crystal, symmetry, system, theory, result, lab value
TiNbCuAl5, No. 123, -, DFT (PBEsol), formation energy from the elements -0.27 eV per atom, -
ScIrSn, No. 216, -, r2SCAN meta-GGA, total EPC strength λ 1.198; mean free path l_e of conduction electrons at 300 K 2.159 nm, -
Cr3Si-type Ti3Pt, -, -, MS2, calculated band gap E_g 0.00 eV, "band gap = 0 eV (a metal, no gap)"
ZrCdIn2, No. 123, -, DFT (PBEsol), elastic stiffness constant C33 155.7 GPa; elastic stiffness constant C44 49.21 GPa; Poisson's ratio (Hill) 0.273; longitudinal sound velocity v_l (polycrystalline) 4.265 km s⁻¹; polycrystalline transverse sound velocity 2.385 km s⁻¹; Debye characteristic temperature from elastic data 286.7 K, -
ordered Cd0.5Zn0.5S0.5Se0.5, No. 25, -, DFT (PBEsol), calculated smallest direct gap 0.907 eV, "Cd0.5Zn0.5S0.5Se0.5 (wurtzite, P63mc): band gap = 2.45 eV (film, 300 K, optical transmission)"
germanium arsenide, No. 107, -, GAM, average volume per atom 22.5 Å³ per atom, -
KCa2InI6, No. 146, -, r2SCAN meta-GGA, lowest optical-branch frequency at the BZ center (negative for an imaginary mode) 30.96 1/cm; average electronic part of the relative permittivity 3.625; long-wavelength index of refraction (isotropic average) 1.904; optical birefringence (extraordinary minus ordinary) -0.033, -
Ti4RhPd, No. 123, "biaxial ε_∥ = -1%, (001) plane", DFT-LDA, calculated band gap E_g 0.00 eV, -